DFT-r2SCAN predicts that CaIn2 in Cmcm, #63 (with +1% equibiaxial strain applied parallel to (10-10)) has a density of states within about 0.4 eV of the Fermi energy of 0.145 states/eV per atom.
DFT-PBEsol gives Si6C5Ge in P1, #1 a density of states within about 0.4 eV of the Fermi energy of 0.085 states/eV per atom.
DFT-PBEsol gives Fe2ZnHgSb4 in P-3m1, #164 a density of states within about 0.4 eV of the Fermi energy of 0.798 states/eV per atom, an electron spin polarization in an energy window around E_F of -47.58 % and a maximum local spin moment of 1.310 Bohr magnetons.
DFT-r2SCAN gives a neutral Hf vacancy defect in HfNbCrN3 in P3m1, #156 (24-site supercell) (remark: doubtful: the cells may differ in a second way, such as a distortion that only some of them made, so their differences needn't come from the stated change) a density of states within about 0.4 eV of the Fermi energy of 0.200 states/eV per atom, an electron spin polarization in an energy window around E_F of -19.93 %, a total spin magnetic moment of the cell of 10.09 Bohr magnetons and a maximum local spin moment of 2.310 Bohr magnetons.
DFT-r2SCAN gives Hf2Zr2NbC3N2 in Imm2, #44 a density of states within about 0.4 eV of the Fermi energy of 0.265 states/eV per atom and a mixing energy relative to Hf4NbC3N2 and Zr4NbC3N2 in the Imm2 structure of 1.497 meV per atom.
rVV10 predicts that a neutral Mo vacancy defect (site 2 of 2) in SnMoS2Se2 in P3m1, #156 (36-site supercell) has a density of states within about 0.4 eV of the Fermi energy of 0.445 states/eV per atom.
DFT-PBE predicts that a Pb-for-Hf substitution in HfZrTi2N4 in P2/m, #10 (on 1 of 4 sublattice sites) has a density of states within about 0.4 eV of the Fermi energy of 0.399 states/eV per atom.
rev-vdW-DF2 predicts that a neutral Nb-on-W antisite defect in NbWSe4 in P-6m2, #187 (24-site supercell) has a density of states within about 0.4 eV of the Fermi energy of 0.590 states/eV per atom.
DFT-r2SCAN gives Nb2MoSi6 in C222, #21 a density of states within about 0.4 eV of the Fermi energy of 0.294 states/eV per atom.
DFT-PBE gives a neutral Hf vacancy defect (next to 4 C and 2 N) in Hf2CN in P4/mmm, #123 (32-site supercell) a density of states within about 0.4 eV of the Fermi energy of 0.209 states/eV per atom.
DFT-r2SCAN gives Pt2GeSi in Pmc21, #26 a density of states within about 0.4 eV of the Fermi energy of 0.228 states/eV per atom.
optB88-vdW gives a neutral Mo vacancy defect (site 3 of 3) in Mo3ReTe8 in Pmm2, #25 (24-site supercell) a density of states within about 0.4 eV of the Fermi energy of 0.500 states/eV per atom.
DFT-PBEsol predicts that LaB4C2 in Amm2, #38 (remark: doubtful) has a density of states within about 0.4 eV of the Fermi energy of 0.197 states/eV per atom.
DFT (LDA) predicts that a C-for-N substitution (1-fold site) in GaAlNAs in P3m1, #156 (C doping level: 25%) has a density of states within about 0.4 eV of the Fermi energy of 0.157 states/eV per atom.
DFT (LDA) gives a neutral P vacancy in Co2P in I4/mmm (under +1.5% of biaxial strain in the (001) plane, 24-atom cell) (remark: doubtful) a density of states within about 0.4 eV of the Fermi energy of 1.079 states/eV per atom and an electron spin polarization in an energy window around E_F of -21.45 %.
vdW-DF-cx gives VMo3S8 in Pm a density of states within about 0.4 eV of the Fermi energy of 0.442 states/eV per atom.
DFT-PBEsol predicts that Hf substituting for Zr (next to 2 Ni, 7 Si and 4 Zr) in Zr2CoNiSi4 in Pm (12.5% Hf) has a density of states within about 0.4 eV of the Fermi energy of 0.405 states/eV per atom.
DFT (LDA) predicts that Ti2NbN3 in I4/mmm has a density of states within about 0.4 eV of the Fermi energy of 0.422 states/eV per atom.
DFT-PBEsol predicts that W2MoCrN4 in P3m1, #156 (remark: doubtful) has a density of states within about 0.4 eV of the Fermi energy of 0.500 states/eV per atom.
r2SCAN+rVV10 predicts that a neutral native Fe interstitial in CdI2-type iron diiodide (24-site supercell) (remark: doubtful: the cells may be in different spin or electronic states, so their differences needn't come from the stated change) has a density of states within about 0.4 eV of the Fermi energy of 0.355 states/eV per atom, an electron spin polarization in an energy window around E_F of -19.80 % and a total spin magnetic moment of the cell of 5.849 Bohr magnetons.
DFT-PBEsol predicts that NbMoN2 in Pmm2, #25 has a density of states within about 0.4 eV of the Fermi energy of 0.389 states/eV per atom.
DFT-r2SCAN gives calcium disilicide in Fddd, #70 (remark: doubtful) a density of states within about 0.4 eV of the Fermi energy of 0.249 states/eV per atom.
DFT-PBEsol gives a Ru-for-Co substitution (site 1 of 5) in TiTa2Co9 in P3m1, #156 (Ru doping level: 11.1%) a density of states within about 0.4 eV of the Fermi energy of 1.297 states/eV per atom, an electron spin polarization in an energy window around E_F of -10.02 %, a total spin magnetic moment of the cell of 1.222 Bohr magnetons and a maximum local spin moment of 1.310 Bohr magnetons.
GFN1-xTB (tight binding) gives P substituting for Ge (site 2 of 2) in Si3CGe2 in P3m1 (12.5% P) a density of states within about 0.4 eV of the Fermi energy of 0.160 states/eV per atom.
WC predicts that the orthorhombic nickel monogermanide(010) surface in Pnma, #62 (5.1 Å thick) has a density of states within about 0.4 eV of the Fermi energy of 0.545 states/eV per atom.
r2SCAN+SOC predicts that C15 TaV2 in Fd-3m, #227 has a density of states within about 0.4 eV of the Fermi energy of 1.262 states/eV per atom.
DFT-r2SCAN gives a neutral Si vacancy defect (site 1 of 8) in Pt3Ni5Si8 in Pm, #6 (32-site supercell) a density of states within about 0.4 eV of the Fermi energy of 0.278 states/eV per atom.
DFT-PBE gives an Al-for-Ga substitution in θ-CuGa2 (Al doping level: 25%) a density of states within about 0.4 eV of the Fermi energy of 0.275 states/eV per atom.
LAK predicts that the neutral C interstitial in Pt3Cd in Pm-3m, #221 (32-site supercell) has a density of states within about 0.4 eV of the Fermi energy of 0.722 states/eV per atom.
revPBE predicts that 3C-metallic silver has a density of states within about 0.4 eV of the Fermi energy of 0.276 states/eV per atom, a Drude plasma energy ħω_p averaged over directions of 9.252 eV and a mean ρ_0 × λ over crystal directions of 8.324 10⁻¹⁶ Ω m². In the lab, Ag (Fm-3m) shows a plasma energy of 8.9 eV (Drude fit to optical data).
LDA (VWN) predicts that a F-for-C substitution in alpha-ditantalum carbide (on 1 of 9 sublattice sites) has a density of states within about 0.4 eV of the Fermi energy of 0.389 states/eV per atom.
DFT-PBEsol predicts that a neutral Ir-on-W antisite defect in IrWO5 in Amm2, #38 (28-site supercell) has a density of states within about 0.4 eV of the Fermi energy of 0.305 states/eV per atom.